Simulation summary

| formula | space group | case | method | remark | result | measured |
|---|---|---|---|---|---|---|
| NaBa4Ge2ON5 | P-1 | - | DFT-HSE06 | - | calculated direct gap E_g^dir 2.79 eV | - |
| Y4Te3Se | P-3m1 | - | r²SCAN+rVV10 | - | transport spin polarization (negative if minority spins dominate) 0.00 %; Fermi velocity (RMS average) 4.19 10⁵ m/s; smallest principal plasma frequency 1.79 eV; resistivity–mean free path product 43.4 10⁻¹⁶ Ω m²; ρ × λ (best axis) 37.9 10⁻¹⁶ Ω m²; product of bulk resistivity and mean free path along the least favourable axis 61.6 10⁻¹⁶ Ω m² | - |
| Al4As2S3 | Cmc2_1 | - | r²SCAN+rVV10 | - | calculated density 2.89 g/cm3; energy above the convex hull of competing phases 32 meV atom⁻¹; cohesive energy E_c 4.31 eV atom⁻¹ | - |
| HgSr2Ra2Si | P2_1/m | - | DFT-r2SCAN | - | K_0 22 GPa | - |
| Sc2LiO3 | Immm | spin-orbit: if heavy | phonons alone in r²SCAN, at 300 K | - | resistivity due to electron-phonon scattering at 300 K 26.09 μΩ·cm; electron MFP at 300 K (r²SCAN, incl. SOC correction if any) 5.8 nm | - |
| NiSeS | P3m1 | - | r²SCAN+rVV10 | - | shear elastic modulus 30 GPa; Young modulus 79 GPa | - |
| SrCN2 | Pnnm | - | r²SCAN+rVV10 | without LO-TO splitting | highest phonon wavenumber at q = 0 (without LO–TO splitting) 2080 cm-1 | - |
| 4Hb-TaS2 | - | - | rev-vdW-DF2 | - | net magnetization 0.00 μ_B/atom | - |
| Zr2AsTe | P6_3/mmc | spin-orbit: if heavy | the Boltzmann equation for a metal (on r²SCAN's electron-phonon coupling, with PBEsol's spin-orbit correction) | - | resistivity due to electron-phonon scattering at 300 K 41.42 μΩ·cm; phonon-limited resistivity at 300 K along the most conductive direction (r2SCAN, with any spin-orbit correction) 33.63 μΩ·cm; ρ_max/ρ_min over directions (r2SCAN, SOC-corrected where applicable) 2.29; electron MFP at 300 K (r²SCAN, incl. SOC correction if any) 4.7 nm; τ_Drude (300 K, r2SCAN, SOC-corrected where applicable) 8.1 fs; electrical resistivity of a square nanowire 8 nm wide at 300 K (r2SCAN, with any SOC correction) 49.6 μΩ·cm | - |
| Zn8Cu9Ca2 | R-3m | - | DFT-r2SCAN | - | formation energy -0.17 eV atom⁻¹ | - |
| Nb2CaCN2 | P-3m1 | - | isotropic Eliashberg theory in r²SCAN | - | T_c (isotropic Migdal–Eliashberg) 9.8 K | - |
| Co2ScB2 | Fddd | - | DFT-r2SCAN | - | ω_max(Γ) without LO-TO splitting 812 cm-1; lowest optic-mode frequency ω_opt,min 86 cm-1; root-mean-square vibrational frequency 408 cm-1 | - |
| LiMgPtCd | F-43m | - | r²SCAN+rVV10 | - | K_0 91 GPa | - |
| Zn4PdNi3 | I4/mmm | - | DFT-r2SCAN | - | shear elastic modulus 68 GPa; Young modulus 180 GPa | - |
| (001) Be2Ge5N8 surface | Pnma | - | DFT-r2SCAN | - | surface energy per unit area 1.20 J/m² | - |
| rock-salt CaO | Fm-3m | temperature: 300, grain: 20 | DFT-r2SCAN | - | lattice thermal conductivity along the c axis at 300 K (BTE, r2SCAN) 28.21 W/mK | thermal conductivity 14 W/(m K) (ceramic, pore-free) |
| WBa3O6 | P-1 | - | r²SCAN+U | - | K_0 98 GPa | - |
| GeSiBr | P63/mmc | temperature: 300, bands: hse06, carriers: electrons, doping: 19 | strained cells' stresses (r²SCAN+rVV10) | - | longitudinal modulus M passed to AMSET 65 GPa | - |
| Mg2TlSbO6 | R-3 | - | r²SCAN+rVV10 | - | formation energy -2.00 eV atom⁻¹ | - |
| TiCuO3 | P-1 | gap: own, wavelength: 193, period: 100, width: 30, height: 150 | r²SCAN+U, with independent particles | - | film RI at 193 nm 2.42; thin-film extinction coefficient (k) at λ = 193 nm 1.06 | - |
| NaCl-type InP | - | - | DFT-r2SCAN | - | mean atomic volume 20.8 Å^3/atom | InP (F-43m): volume 25.27 Å³/atom (diffraction) |
| WScMgLiN4 | Pc | - | DFT-r2SCAN | - | shear elastic modulus 55 GPa; Young modulus 143 GPa | - |
| HgAsP | Pna21 | - | DFT-HSE06 | - | calculated direct gap E_g^dir 1.28 eV | - |
| (151) Re2VTa2 surface | Cmcm | - | DFT-r2SCAN | - | surface energy per unit area 3.25 J/m² | - |